Relaxed structures from a DFT study of interstitial Fe in Ta3N5 (Cmcm)

They can include metastable forms and reference structures, such as a clean host or a free molecule. Learned potentials proposed many of the starting structures, and made any amorphous part.

A periodic cell (FeN50Ta30, charge +2, atomic moments summing to 3.7 μB), relaxed in r2SCAN with forces of up to 0.29 eV/Å left:
81
Lattice="0 -10.2616 0 0 0 10.2984 -9.6807 -5.1308 0" pbc="T T T"
Ta -7.777 -11.677 0.592
Ta -3.828 -11.677 0.586
Ta -9.675 -6.477 0.624
Ta -5.805 -6.461 0.635
Ta -1.935 -6.481 0.63
N -5.806 -12.209 0.748
N -7.762 -7.095 0.76
N -3.86 -7.083 0.764
N -0.003 -7.101 0.756
N -1.932 -1.978 0.756
N -9.679 -14.894 1.223
N -7.751 -9.793 1.23
N -3.871 -9.792 1.225
Fe -5.811 -9.455 1.205
N -5.814 -4.63 1.227
N -1.948 -4.633 1.223
N -5.813 -7.783 2.473
Ta -9.677 -13.367 2.577
N -7.739 -12.674 2.57
Ta -7.822 -8.209 2.593
Ta -3.813 -8.208 2.591
N -1.899 -7.524 2.577
Ta -5.817 -3.111 2.589
Ta -1.955 -3.107 2.579
N -3.882 -2.412 2.573
N -0.044 -2.388 2.584
N -7.774 -9.772 3.923
N -3.829 -9.771 3.921
N -0.003 -9.764 3.927
N -5.809 -4.656 3.93
N -1.921 -4.635 3.928
N -5.812 -12.248 4.397
N -7.731 -7.079 4.36
N -3.889 -7.079 4.357
N -0.002 -7.092 4.398
N -1.94 -1.962 4.401
Ta -7.755 -11.63 4.527
Ta -3.864 -11.63 4.523
Ta -1.929 -6.479 4.534
Ta -0.01 -1.349 4.53
Ta -5.809 -6.477 4.606
Ta -7.74 -8.895 5.745
Ta -3.874 -8.895 5.744
Ta -0.011 -8.877 5.764
Ta -5.809 -3.727 5.765
Ta -1.925 -3.746 5.765
N -7.747 -13.415 5.909
N -9.661 -8.274 5.918
N -5.806 -8.28 5.926
N -1.952 -8.275 5.92
N -3.867 -3.155 5.906
N -7.72 -10.734 6.367
N -3.912 -10.734 6.365
N -5.807 -5.62 6.394
N -1.936 -5.598 6.375
N -0.013 -0.467 6.375
N -5.807 -12.976 7.72
N -9.678 -12.94 7.718
Ta -7.742 -12.266 7.703
Ta -3.856 -12.268 7.697
Ta -5.8 -7.135 7.738
Ta -1.905 -7.118 7.716
N -1.933 -2.677 7.715
Ta -0.015 -1.989 7.71
N -7.726 -7.834 7.767
N -3.885 -7.832 7.766
N -7.818 -10.744 9.06
N -3.783 -10.744 9.056
N -9.666 -5.607 9.073
N -5.81 -5.639 9.094
N -1.937 -5.607 9.072
N -7.736 -13.405 9.535
N -1.901 -8.28 9.54
N -0.038 -3.152 9.533
N -3.882 -3.145 9.53
Ta -7.848 -8.88 9.581
Ta -3.779 -8.885 9.58
Ta -9.668 -14.023 9.674
N -5.806 -8.418 9.693
Ta -1.958 -3.764 9.677
Ta -5.814 -3.747 9.657

A periodic cell (FeN50Ta30, charge +1, atomic moments summing to 2.9 μB), relaxed in r2SCAN with forces of up to 0.30 eV/Å left:
81
Lattice="0 -10.2616 0 0 0 10.2984 -9.6807 -5.1308 0" pbc="T T T"
Ta -7.771 -11.658 0.601
Ta -3.835 -11.663 0.593
Ta -5.806 -6.453 0.629
Ta -1.931 -6.483 0.622
Ta -0.001 -1.346 0.614
N -5.806 -12.206 0.755
N -7.758 -7.082 0.761
N -3.864 -7.072 0.76
N -0.002 -7.102 0.753
N -1.931 -1.974 0.757
Fe -5.815 -9.465 1.146
N -7.844 -9.799 1.243
N -3.791 -9.8 1.234
N -0.005 -9.762 1.224
N -5.812 -4.63 1.231
N -1.939 -4.633 1.223
N -5.815 -7.814 2.453
N -7.74 -12.679 2.576
Ta -7.808 -8.226 2.581
Ta -3.829 -8.226 2.574
Ta -0.001 -8.234 2.574
N -1.903 -7.522 2.574
Ta -5.818 -3.108 2.594
Ta -1.949 -3.104 2.577
N -3.881 -2.416 2.577
N -0.04 -2.387 2.584
N -9.679 -14.895 3.926
N -7.764 -9.774 3.933
N -3.841 -9.774 3.928
N -5.81 -4.658 3.931
N -1.927 -4.635 3.925
N -5.812 -12.246 4.4
N -7.729 -7.082 4.36
N -3.891 -7.082 4.355
N -0.002 -7.089 4.397
N -1.939 -1.959 4.401
Ta -7.756 -11.626 4.533
Ta -3.862 -11.627 4.527
Ta -1.935 -6.482 4.531
Ta -0.004 -1.351 4.527
Ta -5.809 -6.483 4.611
Ta -7.745 -8.895 5.758
Ta -3.869 -8.896 5.754
Ta -0.008 -8.88 5.766
Ta -5.809 -3.726 5.766
Ta -1.929 -3.749 5.767
N -7.745 -13.414 5.911
N -9.667 -8.277 5.91
N -5.805 -8.284 5.927
N -1.945 -8.277 5.913
N -3.869 -3.155 5.907
N -7.733 -10.736 6.376
N -3.893 -10.736 6.372
N -5.807 -5.618 6.391
N -1.943 -5.6 6.372
N -0.005 -0.468 6.373
N -5.805 -12.983 7.723
N -9.675 -12.943 7.717
Ta -7.741 -12.269 7.717
Ta -3.853 -12.27 7.711
N -7.737 -7.823 7.745
N -3.874 -7.824 7.746
Ta -5.799 -7.148 7.737
Ta -1.917 -7.128 7.724
N -1.935 -2.679 7.712
Ta 0.001 -1.998 7.719
N -7.763 -10.741 9.066
N -3.847 -10.741 9.059
N -5.81 -5.633 9.091
N -1.923 -5.602 9.068
N 0 -0.469 9.069
N -7.737 -13.415 9.536
N -1.91 -8.269 9.535
N -3.874 -3.154 9.531
N -0.027 -3.137 9.529
Ta -7.795 -8.88 9.637
Ta -3.83 -8.882 9.63
N -5.807 -8.392 9.623
Ta -0.002 -8.882 9.675
Ta -1.939 -3.757 9.678
Ta -5.812 -3.742 9.655

A periodic cell (FeN50Ta30, charge +1, atomic moments summing to 3 μB), relaxed in r2SCAN with forces of up to 0.14 eV/Å left:
81
Lattice="0 -10.2616 0 0 0 10.2984 -9.6807 -5.1308 0" pbc="T T T"
Ta -3.875 -11.669 0.624
Ta -7.747 -11.646 0.611
Ta -5.796 -6.547 0.608
Ta -1.94 -6.537 0.628
Ta -0.014 -1.416 0.611
N -5.822 -12.273 0.747
N -7.749 -7.068 0.821
N -3.87 -7.131 0.765
N -0.001 -7.142 0.751
N -1.951 -1.991 0.77
N -7.746 -9.793 1.202
N -3.864 -9.817 1.221
N -1.96 -4.683 1.218
N -9.499 -14.947 1.257
N -6.01 -4.687 1.254
Ta -5.858 -13.356 2.574
Ta -9.665 -13.349 2.575
N -7.756 -12.571 2.575
Ta -7.758 -8.284 2.573
Ta -3.88 -8.294 2.574
N -5.792 -7.645 2.574
N -1.932 -7.584 2.575
Fe -7.764 -5.232 2.617
Ta -1.959 -3.158 2.574
N -3.899 -2.48 2.574
N -0.026 -2.527 2.574
N -9.499 -14.943 3.899
N -3.859 -9.816 3.932
N -5.999 -4.685 3.901
N -1.953 -4.682 3.934
N -7.74 -9.79 3.952
N -7.75 -7.056 4.319
N -5.824 -12.271 4.401
N -3.87 -7.132 4.383
N -0.002 -7.14 4.397
N -1.954 -1.992 4.377
Ta -3.879 -11.668 4.529
Ta -7.75 -11.646 4.543
Ta -5.797 -6.546 4.547
Ta -1.943 -6.536 4.526
Ta -0.02 -1.416 4.545
Ta -7.75 -8.93 5.78
Ta -3.876 -8.932 5.769
Ta 0 -8.917 5.781
Ta -5.821 -3.784 5.78
Ta -1.944 -3.804 5.77
N -7.749 -13.429 5.925
N -9.679 -8.303 5.899
N -5.816 -8.305 5.902
N -1.934 -8.331 5.902
N -3.881 -3.204 5.903
N -7.758 -10.751 6.398
N -3.902 -10.783 6.376
N -1.924 -5.65 6.379
N -5.763 -5.637 6.37
N -0.06 -0.508 6.368
N -5.813 -13.014 7.725
Ta -7.74 -12.31 7.726
N -3.871 -7.871 7.726
N -0.002 -7.887 7.726
N -7.747 -7.82 7.727
Ta -5.795 -7.167 7.727
Ta -1.937 -7.18 7.726
N -1.941 -2.735 7.725
Ta -3.863 -2.05 7.726
Ta -0.003 -2.038 7.727
N -7.75 -10.754 9.052
N -3.895 -10.783 9.072
N -1.918 -5.65 9.07
N -5.757 -5.638 9.081
N -0.053 -0.508 9.083
N -7.75 -13.43 9.526
N -3.882 -3.204 9.549
N -5.816 -8.307 9.55
N -1.935 -8.333 9.551
N 0 -3.176 9.551
Ta -7.752 -8.93 9.666
Ta -3.878 -8.932 9.679
Ta -0.002 -8.915 9.668
Ta -5.825 -3.784 9.67
Ta -1.946 -3.803 9.678

A periodic cell (FeN100Ta60, charge +1, atomic moments summing to 2.9 μB), relaxed in r2SCAN with forces of up to 0.20 eV/Å left:
161
Lattice="5.8084 -5.1308 10.2984 5.8084 -5.1308 -10.2984 13.553 5.1308 0" pbc="T T T"
Ta 15.475 -1.363 -9.677
N 13.548 -1.969 -9.535
N 5.808 -4.644 -9.068
Ta 9.674 -3.107 -7.72
Ta 13.538 -3.11 -7.718
N 11.611 -2.422 -7.719
N 15.472 -2.422 -7.721
N 5.81 -4.643 -6.372
N 9.678 -4.64 -6.371
N 13.544 -4.643 -6.37
N 15.486 0.485 -6.37
N 9.677 -1.963 -5.905
N 13.548 -1.968 -5.902
N 17.423 -1.966 -5.909
N 21.299 -1.967 -5.909
Ta 9.684 -6.489 -5.762
Ta 7.744 -1.356 -5.77
Ta 11.614 -1.365 -5.762
Ta 15.48 -1.362 -5.761
Ta 19.361 -1.359 -5.757
Ta 5.812 -3.753 -4.528
Ta 9.678 -3.755 -4.528
Ta 13.547 -3.76 -4.526
Ta 17.417 -3.747 -4.498
Ta 15.495 1.37 -4.527
N 3.876 -3.157 -4.382
N 11.613 -3.157 -4.38
N 15.488 -3.162 -4.389
N 19.363 -3.16 -4.386
N 7.745 -3.137 -4.387
N 13.559 1.97 -4.382
N 9.679 -5.608 -3.921
N 13.545 -5.611 -3.921
N 7.746 -0.467 -3.91
N 11.618 -0.481 -3.915
N 15.489 -0.482 -3.919
N 19.368 -0.477 -3.921
N 11.619 -7.829 -2.572
Ta 9.694 -7.141 -2.57
Ta 13.559 -7.145 -2.571
N 5.81 -2.7 -2.569
N 9.68 -2.699 -2.57
N 13.556 -2.692 -2.571
N 17.429 -2.703 -2.58
N 21.302 -2.704 -2.58
Ta 3.877 -2.019 -2.567
Ta 7.747 -2.017 -2.561
Ta 11.616 -2.016 -2.569
Ta 15.49 -2.011 -2.569
Ta 19.368 -2.011 -2.569
N 11.623 2.421 -2.563
N 15.492 2.422 -2.564
Ta 13.56 3.114 -2.572
N 9.687 -5.612 -1.225
N 13.558 -5.612 -1.224
N 17.433 -5.612 -1.22
N 21.291 -5.613 -1.22
N 3.876 -0.481 -1.223
N 7.744 -0.479 -1.222
N 11.595 -0.479 -1.216
N 15.518 -0.48 -1.218
N 19.369 -0.482 -1.225
N 9.682 -8.288 -0.761
N 13.553 -8.287 -0.758
N 3.87 -3.162 -0.751
N 7.745 -3.158 -0.759
N 11.616 -3.157 -0.757
N 15.496 -3.156 -0.759
N 19.365 -3.158 -0.763
N 9.684 1.969 -0.751
N 13.555 1.974 -0.754
Ta 11.618 -8.886 -0.616
Ta 5.809 -3.761 -0.615
Ta 9.68 -3.761 -0.616
Ta 13.556 -3.759 -0.623
Ta 17.432 -3.761 -0.611
Ta 21.3 -3.758 -0.611
Ta 7.744 1.37 -0.612
Ta 11.624 1.369 -0.615
Ta 15.488 1.369 -0.616
Ta 9.682 -6.499 0.621
Ta 13.552 -6.493 0.621
Ta 17.421 -6.499 0.625
Ta 3.885 -1.358 0.617
Ta 7.744 -1.365 0.624
Ta 11.613 -1.376 0.62
Ta 15.497 -1.377 0.622
Ta 19.368 -1.365 0.624
Ta 13.554 3.774 0.611
N 13.555 -1.97 0.736
N 11.618 -7.101 0.762
N 15.487 -7.099 0.763
N 5.81 -1.969 0.758
N 9.678 -1.966 0.761
N 17.434 -1.967 0.761
N 21.302 -1.974 0.76
N 11.613 3.17 0.764
N 15.493 3.169 0.762
N 5.812 -4.645 1.227
N 9.672 -4.648 1.226
N 13.553 -4.641 1.222
N 17.431 -4.647 1.227
N 21.294 -4.645 1.229
N 3.872 0.489 1.23
N 7.739 0.487 1.229
N 11.694 0.48 1.253
N 15.413 0.479 1.251
Ta 11.613 -8.238 2.578
N 9.682 -7.555 2.577
N 13.551 -7.547 2.581
Ta 5.813 -3.112 2.576
Ta 9.674 -3.118 2.573
Ta 13.552 -3.1 2.563
Ta 17.431 -3.116 2.574
Ta 21.297 -3.11 2.578
N 11.604 -2.453 2.571
N 15.504 -2.451 2.569
N 3.885 -2.419 2.576
N 7.739 -2.425 2.573
N 19.371 -2.424 2.573
Ta 11.6 2.073 2.562
Ta 15.502 2.071 2.562
N 13.553 2.707 2.577
Fe 13.554 -0.053 3.257
N 5.816 -4.645 3.928
N 9.675 -4.647 3.931
N 13.555 -4.623 3.937
N 17.433 -4.646 3.932
N 11.705 0.489 3.914
N 15.406 0.488 3.914
N 13.555 -1.888 4.349
N 11.62 -7.096 4.392
N 5.806 -1.968 4.394
N 9.661 -1.97 4.386
N 17.448 -1.972 4.386
N 21.304 -1.974 4.393
Ta 9.683 -6.497 4.534
Ta 7.734 -1.364 4.534
Ta 19.375 -1.366 4.532
Ta 11.582 -1.401 4.583
Ta 15.525 -1.4 4.585
Ta 5.815 -3.763 5.771
Ta 9.674 -3.768 5.775
Ta 13.557 -3.776 5.775
Ta 17.439 -3.766 5.775
Ta 15.502 1.386 5.801
N 3.876 -3.16 5.907
N 7.746 -3.162 5.915
N 11.621 -3.149 5.907
N 15.492 -3.15 5.909
N 9.685 -5.615 6.382
N 11.568 -0.474 6.389
N 15.543 -0.475 6.389
N 19.373 -0.483 6.379
N 9.682 -2.703 7.727
N 13.558 -2.692 7.729
Ta 11.619 -2.017 7.744
Ta 15.498 -2.018 7.745
N 19.365 -0.479 9.075
N 11.616 -3.158 9.541
Ta 9.677 -3.758 9.684

A periodic cell (FeN100Ta60, charge +1, atomic moments summing to 3 μB), relaxed in r2SCAN with forces of up to 0.16 eV/Å left:
161
Lattice="5.8084 -5.1308 10.2984 5.8084 -5.1308 -10.2984 13.553 5.1308 0" pbc="T T T"
Ta 15.485 -1.354 -9.673
N 13.549 -1.956 -9.54
N 5.985 -4.642 -9.044
Fe 7.741 -5.152 -7.693
Ta 13.547 -3.099 -7.724
Ta 9.649 -3.046 -7.724
N 11.612 -2.421 -7.724
N 15.478 -2.41 -7.724
N 5.982 -4.64 -6.401
N 9.511 -4.641 -6.399
N 13.557 -4.633 -6.375
N 15.484 0.499 -6.374
N 21.301 -1.901 -5.968
N 9.678 -1.959 -5.904
N 13.548 -1.956 -5.908
N 17.419 -1.947 -5.917
Ta 9.696 -6.503 -5.753
Ta 11.619 -1.351 -5.77
Ta 15.484 -1.354 -5.774
Ta 19.35 -1.373 -5.753
Ta 7.744 -1.332 -5.753
Ta 17.426 -3.751 -4.53
Ta 5.817 -3.742 -4.517
Ta 9.676 -3.741 -4.516
Ta 13.554 -3.749 -4.535
Ta 15.491 1.381 -4.532
N 3.879 -3.154 -4.394
N 11.613 -3.154 -4.399
N 7.745 -3.137 -4.381
N 15.493 -3.149 -4.393
N 19.373 -3.135 -4.404
N 13.554 1.984 -4.383
N 9.736 -5.598 -3.928
N 13.563 -5.6 -3.926
N 7.748 -0.454 -3.913
N 11.613 -0.47 -3.927
N 15.485 -0.469 -3.927
N 19.315 -0.467 -3.931
N 11.62 -7.833 -2.567
Ta 9.687 -7.133 -2.569
Ta 13.559 -7.131 -2.58
N 5.812 -2.701 -2.582
N 9.681 -2.698 -2.584
N 13.554 -2.681 -2.583
N 17.431 -2.692 -2.58
N 21.304 -2.679 -2.575
Ta 3.879 -2.002 -2.579
Ta 7.751 -1.999 -2.569
Ta 11.624 -2.002 -2.58
Ta 15.497 -2.006 -2.587
Ta 19.365 -2.004 -2.572
N 11.622 2.439 -2.57
N 15.495 2.452 -2.573
Ta 13.555 3.127 -2.576
N 9.679 -5.604 -1.226
N 13.556 -5.585 -1.237
N 17.423 -5.602 -1.222
N 21.295 -5.6 -1.222
N 3.93 -0.468 -1.22
N 7.756 -0.47 -1.224
N 11.624 -0.468 -1.232
N 15.497 -0.462 -1.239
N 19.365 -0.469 -1.231
N 9.687 -8.285 -0.754
N 13.553 -8.268 -0.768
N 7.747 -3.148 -0.762
N 11.617 -3.143 -0.767
N 15.493 -3.133 -0.765
N 19.362 -3.146 -0.766
N 9.683 1.982 -0.757
N 3.872 -3.135 -0.749
N 13.563 1.994 -0.747
Ta 11.626 -8.874 -0.631
Ta 5.816 -3.752 -0.618
Ta 9.683 -3.75 -0.617
Ta 13.554 -3.735 -0.626
Ta 17.426 -3.748 -0.619
Ta 21.299 -3.75 -0.618
Ta 7.744 1.382 -0.615
Ta 11.617 1.379 -0.62
Ta 15.494 1.366 -0.624
Ta 9.675 -6.487 0.62
Ta 13.553 -6.464 0.604
Ta 17.429 -6.482 0.622
Ta 3.888 -1.373 0.606
Ta 7.754 -1.353 0.624
Ta 11.618 -1.355 0.615
Ta 15.492 -1.358 0.616
Ta 19.363 -1.36 0.617
Ta 13.544 3.758 0.606
N 11.618 -7.091 0.754
N 15.487 -7.091 0.754
N 5.82 -1.95 0.766
N 9.686 -1.964 0.757
N 17.427 -1.959 0.758
N 21.298 -1.958 0.759
N 13.556 -1.949 0.757
N 11.611 3.183 0.765
N 15.493 3.22 0.809
N 5.822 -4.638 1.219
N 9.682 -4.637 1.225
N 13.552 -4.619 1.22
N 17.422 -4.631 1.226
N 21.291 -4.632 1.225
N 7.748 0.498 1.226
N 11.602 0.495 1.219
N 15.494 0.497 1.211
N 3.696 0.488 1.252
Ta 11.641 -8.175 2.574
N 9.68 -7.551 2.575
N 13.552 -7.421 2.574
Ta 5.816 -3.111 2.574
Ta 9.683 -3.099 2.574
Ta 13.549 -3.089 2.574
Ta 17.424 -3.096 2.574
Ta 21.294 -3.099 2.574
N 3.894 -2.471 2.573
N 7.758 -2.412 2.574
N 11.619 -2.407 2.574
N 15.49 -2.404 2.575
N 19.361 -2.41 2.575
Ta 11.606 2.021 2.574
Ta 15.488 2.015 2.572
N 13.536 2.655 2.572
N 5.821 -4.638 3.929
N 9.682 -4.636 3.925
N 13.553 -4.618 3.929
N 17.423 -4.631 3.923
N 11.604 0.496 3.929
N 15.495 0.5 3.939
N 11.618 -7.09 4.394
N 5.82 -1.95 4.382
N 9.685 -1.964 4.392
N 17.426 -1.959 4.391
N 21.297 -1.958 4.39
N 13.555 -1.948 4.392
Ta 9.674 -6.486 4.53
Ta 7.753 -1.353 4.526
Ta 11.616 -1.355 4.535
Ta 15.491 -1.356 4.534
Ta 19.362 -1.359 4.533
Ta 5.816 -3.752 5.766
Ta 9.684 -3.75 5.765
Ta 13.555 -3.734 5.775
Ta 17.427 -3.747 5.767
Ta 15.495 1.365 5.772
N 3.872 -3.134 5.897
N 7.747 -3.148 5.911
N 11.617 -3.143 5.916
N 15.493 -3.131 5.914
N 9.678 -5.603 6.376
N 11.624 -0.468 6.381
N 15.496 -0.461 6.388
N 19.363 -0.469 6.38
N 9.681 -2.698 7.734
N 13.554 -2.681 7.732
Ta 11.623 -2.003 7.73
Ta 15.496 -2.006 7.738
N 19.314 -0.468 9.081
N 11.611 -3.155 9.549
Ta 9.674 -3.742 9.667

A periodic cell (FeN100Ta60, charge +2, atomic moments summing to 3.8 μB), relaxed in r2SCAN with forces of up to 0.18 eV/Å left:
161
Lattice="5.8084 -5.1308 10.2984 5.8084 -5.1308 -10.2984 13.553 5.1308 0" pbc="T T T"
Ta 15.48 -1.356 -9.674
N 13.547 -1.958 -9.535
N 6.051 -4.655 -9.033
Fe 7.766 -5.323 -7.706
Ta 13.551 -3.104 -7.724
Ta 9.653 -3.047 -7.724
N 11.606 -2.436 -7.723
N 15.487 -2.42 -7.724
N 6.058 -4.656 -6.413
N 9.451 -4.656 -6.409
N 13.561 -4.636 -6.375
N 15.48 0.497 -6.374
N 21.303 -1.898 -5.96
N 9.678 -1.972 -5.904
N 13.546 -1.958 -5.912
N 17.418 -1.944 -5.915
Ta 11.619 -1.352 -5.767
Ta 15.478 -1.355 -5.773
Ta 7.744 -1.338 -5.755
Ta 9.711 -6.517 -5.718
Ta 19.337 -1.387 -5.724
Ta 13.552 -3.751 -4.534
Ta 17.421 -3.757 -4.527
Ta 5.826 -3.74 -4.518
Ta 9.672 -3.739 -4.514
Ta 15.491 1.38 -4.533
N 3.881 -3.157 -4.399
N 11.612 -3.157 -4.401
N 15.492 -3.151 -4.393
N 7.747 -3.135 -4.377
N 19.374 -3.13 -4.403
N 13.553 1.985 -4.386
N 9.761 -5.593 -3.918
N 13.565 -5.603 -3.926
N 7.748 -0.457 -3.914
N 11.612 -0.473 -3.927
N 15.483 -0.471 -3.928
N 19.287 -0.462 -3.925
N 11.622 -7.84 -2.561
Ta 9.69 -7.134 -2.553
Ta 13.56 -7.131 -2.58
N 5.814 -2.709 -2.588
N 9.681 -2.706 -2.587
N 13.554 -2.683 -2.584
N 17.431 -2.695 -2.579
N 21.304 -2.677 -2.573
Ta 3.881 -2.003 -2.593
Ta 7.752 -2 -2.568
Ta 11.625 -2.005 -2.58
Ta 15.496 -2.008 -2.588
Ta 19.362 -2.003 -2.559
N 11.622 2.436 -2.57
N 15.496 2.453 -2.575
Ta 13.553 3.127 -2.588
N 9.68 -5.606 -1.221
N 13.557 -5.588 -1.235
N 17.421 -5.605 -1.221
N 21.292 -5.601 -1.22
N 3.952 -0.463 -1.229
N 7.757 -0.472 -1.223
N 11.621 -0.47 -1.231
N 15.497 -0.463 -1.24
N 19.371 -0.47 -1.227
N 13.554 -8.266 -0.771
N 3.874 -3.131 -0.752
N 7.749 -3.15 -0.76
N 11.617 -3.143 -0.765
N 15.492 -3.131 -0.764
N 19.361 -3.146 -0.762
N 9.683 1.98 -0.755
N 9.688 -8.288 -0.749
N 13.564 1.999 -0.747
Ta 11.633 -8.872 -0.631
Ta 5.822 -3.755 -0.618
Ta 9.686 -3.751 -0.614
Ta 17.425 -3.751 -0.618
Ta 21.299 -3.751 -0.616
Ta 13.554 -3.738 -0.626
Ta 7.743 1.38 -0.615
Ta 11.612 1.374 -0.622
Ta 15.495 1.364 -0.632
Ta 9.674 -6.488 0.623
Ta 13.554 -6.468 0.607
Ta 17.429 -6.484 0.62
Ta 3.901 -1.385 0.574
Ta 7.76 -1.354 0.624
Ta 11.621 -1.356 0.618
Ta 15.492 -1.364 0.614
Ta 19.361 -1.36 0.624
Ta 13.531 3.746 0.579
N 11.619 -7.104 0.756
N 15.487 -7.103 0.756
N 9.688 -1.966 0.76
N 13.556 -1.951 0.758
N 17.427 -1.961 0.759
N 21.299 -1.957 0.764
N 5.822 -1.949 0.764
N 11.61 3.187 0.765
N 15.494 3.227 0.806
N 5.808 -4.634 1.221
N 9.687 -4.639 1.226
N 13.553 -4.623 1.22
N 17.418 -4.635 1.227
N 21.287 -4.634 1.226
N 7.751 0.495 1.227
N 11.615 0.499 1.22
N 15.496 0.498 1.207
N 3.642 0.476 1.262
Ta 11.639 -8.178 2.574
N 9.688 -7.568 2.575
N 13.553 -7.424 2.574
Ta 5.811 -3.103 2.574
Ta 9.684 -3.102 2.575
Ta 13.549 -3.093 2.574
Ta 17.421 -3.1 2.575
Ta 21.29 -3.102 2.575
N 3.876 -2.42 2.575
N 7.75 -2.421 2.575
N 11.62 -2.41 2.575
N 15.49 -2.402 2.575
N 19.359 -2.413 2.575
Ta 11.612 2.025 2.574
Ta 15.488 1.994 2.574
N 13.553 2.699 2.575
N 5.81 -4.634 3.929
N 9.688 -4.639 3.924
N 13.553 -4.623 3.93
N 17.419 -4.635 3.923
N 11.616 0.499 3.929
N 15.497 0.5 3.943
N 11.618 -7.105 4.394
N 9.687 -1.966 4.389
N 13.555 -1.951 4.391
N 17.426 -1.961 4.39
N 21.299 -1.957 4.386
N 5.822 -1.949 4.385
Ta 9.673 -6.488 4.528
Ta 7.76 -1.354 4.527
Ta 11.62 -1.355 4.532
Ta 15.491 -1.363 4.537
Ta 19.36 -1.36 4.527
Ta 5.824 -3.756 5.768
Ta 9.687 -3.751 5.763
Ta 17.426 -3.75 5.767
Ta 13.554 -3.737 5.775
Ta 15.496 1.363 5.781
N 7.75 -3.15 5.91
N 3.874 -3.13 5.902
N 11.618 -3.142 5.916
N 15.493 -3.129 5.914
N 9.68 -5.606 6.372
N 11.621 -0.47 6.382
N 15.496 -0.462 6.391
N 19.37 -0.47 6.377
N 9.681 -2.705 7.737
N 13.554 -2.684 7.734
Ta 11.625 -2.005 7.731
Ta 15.496 -2.008 7.739
N 19.291 -0.463 9.076
N 11.611 -3.157 9.552
Ta 9.67 -3.74 9.665
